SnO (Pmn21) by rVV10 → volume 19.7 Å³ per atom [experiment: SnO (P4/nmm): volume = 18.13 Å³/atom (296 K, diffraction)]
demicheleite-(Cl) (bismuth sulfide chloride) (Pnma, no. 62), neutral sulfur interstitial, 24-atom supercell by DFT-LDA → calculated widest gap near the Fermi level 1.108 eV, calculated gap between filled and empty levels 1.108 eV [experiment: undoped BiSCl (SbSI type, Pnma): band gap = 1.89 eV]
GaAl2P2As (Imm2, no. 44) by r2SCAN meta-GGA (remark: doubtful) → mean electron mass 0.34 electron masses
Cd2Sn3O8 (cadmium tin oxide) (C2/m, no. 12) by r2SCAN meta-GGA → energy of formation -1.68 eV per atom
Al2Ga4P3As3 (P1, no. 1) by r2SCAN meta-GGA → calculated band gap 1.73 eV
alpha-cristobalite silicon dioxide, neutral copper interstitial defect, 24-atom supercell by HSE06 hybrid DFT → calculated gap between filled and empty levels 0.741 eV, net spin moment of the cell 0.981 μB, largest spin moment on one atom 0.311 μB
tetradymite-type Sb2SeTe2, nanosheet, 2-layer slab by PBE+D3(BJ) → calculated band gap 0.37 eV [experiment: bulk Sb2SeTe2 (R-3m): band gap = 0.34 eV (296 K, optical transmission)]
LiMgVO4 (lithium magnesium vanadium oxide) (Cmcm, no. 63), phosphorus substituting for oxygen (4-fold site), substituted fraction x = 1/16 by DFT (PBE) → net spin moment of the cell 1 μB, largest spin moment on one atom 0.331 μB
In3GaSe4 (indium gallium selenide) (Pm, no. 6), nanosheet, 2-layer slab by PBE+D3(BJ) (remark: doubtful) → ionization potential 5.68 eV
NiHg2CdPb2 (R-3m) by MACE-MPA-0 (machine-learned potential) → lowest optical phonon at the zone centre (negative if imaginary) 32.73 cm⁻¹
GeSiAs2O(010) surface (Cc, no. 9), thickness t = 9.5 Å by DFT (PBEsol) → work function 5.12 eV
FeNiTe2 (P-3m1), (11-20) surface, 5.8 Å film by PBE+rVV10L (remark: doubtful: it includes the strain energy of another functional's geometry) → surface energy 0.88 J/m²